DFT results

| formula | symmetry | case | method | remark | result | expt. |
|---|---|---|---|---|---|---|
| C10H10Cl2CdN6O2 | P-1 | +1.2% biaxial strain in the (001) plane | r2SCANh | - | calculated E_g (direct) 3.791 eV | - |
| Li7In | P-1, no. 2 | - | HISS | without LO-TO splitting | highest-frequency Γ mode without LO–TO splitting 351 cm^-1 | - |
| Cu4ZnPb | P-1, no. 2 | in the Cu4ZnGe lattice | r²SCAN | - | N(E) within ~0.2 eV of E_F 0.239 states/eV per atom | - |
| beta-O | R-3m | -1% biaxial strain in the (0001) plane | rVV10 | - | highest spin moment of any atom 0.646 μB; ΔE vs. the undeformed cell 0.123 meV atom⁻¹; average in-plane normal stress (+ tensile, − compressive) -0.115 GPa | - |
| NbAg2 | P6/mmm | on the lattice of NbCu2 | HSE06 | - | Debye temperature from elastic wave velocities 487.5 K | - |
| B2CSe | I-42d, no. 122 | in the B2CS lattice | PBEsol | - | harmonic mean of the directional hole effective masses 0.340 mₑ | - |
| CrTe2 | Pnnm | -1% biaxial strain in the (001) plane | HSE06 | not the ground state | net magnetic moment μ 0.0 μ_B/atom | unstrained CrTe2 (P-3m1): saturation moment per atom 0.7 μB (magnetisation) |
| Ru2PtAl3 | P4/mmm, no. 123 | under 20 GPa | HSE12 | - | N(E) within ~0.2 eV of E_F 0.163 states/eV per atom | - |
| Sn2As2Te5 | P-3m1, no. 164 | P-3m1 ordering, 14% unlike pairs | r2SCAN+rVV10 | - | N(E) within ~0.4 eV of E_F 0.231 states/eV per atom; E_rel (reference: P-3m1 ordering, 29% unlike pairs) 1.712 meV atom⁻¹ | - |
| Ga | R-3m | - | HSEsol | - | calculated band gap 0.0 eV | Ga (Cmce): band gap 0 eV (a metal, no gap) |
| H-type La2Si2O7 | P-1 | -0.75% uniaxial strain along [010] | r2SCAN+SOC | - | calculated band gap 5.4 eV | - |
| ZnAlSbSe | R3m | - | PBEsol+U | doubtful: the gap is so narrow that the bands may be crossed or inverted | calculated E_g (direct) 0.100 eV | - |
| VTi2Si3C6 | P3m1, no. 156 | -1% [11-20] uniaxial strain | r²SCAN | - | N(E) within ~0.4 eV of E_F 0.273 states/eV per atom; ΔE vs. the undeformed cell 1.204 meV atom⁻¹; uniaxial tensile stress (negative in compression) -3.277 GPa | - |
| La4Sn3 | R-3, no. 148 | in the La4Zn3 lattice | PET-OMAD-S (machine-learned potential) | - | incompressibility 99 GPa | - |
| CClN | R3m, no. 160 | - | HSE06+D3 | - | elastic stiffness coefficient c33 51.09 GPa; elastic stiffness coefficient c44 1.56 GPa; ν_H 0.280 | - |
| Mn4Co2GaSi | P-4m2, no. 115 | biaxially strained by -1.2% in the (001) plane | PBEsol | doubtful | volume per atom 11 Å^3/atom | - |